Computed values

PW91 predicts that yttrium tantalate (YTaO4) (P-4m2, tetragonal) (at 12 GPa) has an atomic volume of 10.9 Å³/atom. Experimentally, YTaO4 (P2/c) at ambient pressure has a volume of 12.25 Å³/atom (diffraction).
rigid-ion Morse (force field) gives alpha-PbO2-type stannic oxide (Pbcn, orthorhombic) an atomic volume of 11.8 Å³/atom. In the lab, SnO2 (P42/mnm) shows a volume of 11.91 Å³/atom (diffraction).
DFT (PBEsol) predicts that PtPdSi (F-43m, cubic) (+3% biaxial strain in the (001) plane) has an atomic volume of 15.6 Å³/atom.
DFT (PBE) predicts that caesium cadmium bromide (CsCdBr3) (P63/mmc, hexagonal) has an atomic volume of 37.7 Å³/atom. Measurements on CsCdBr3 (P63mc) find a volume of 34.87 Å³/atom (293 K, diffraction).
DFT (PBE) gives CaTiO2Te (P3m1, trigonal) an atomic volume of 16.8 Å³/atom.
MACE-MPA-0 (machine-learned potential) predicts that SrHfBi2Sb4 (P4/mmm, tetragonal) has an atomic volume of 28.1 Å³/atom.
rSCAN predicts that fluorite-type magnesium fluoride has an atomic volume of 9.8 Å³/atom. Measurements on MgF2 (P42/mnm) find a volume of 10.88 Å³/atom (diffraction).
DFT (PBE) predicts that Ge5SiC2 (R3m) (+1% biaxial strain in the (0001) plane) has an atomic volume of 17.8 Å³/atom.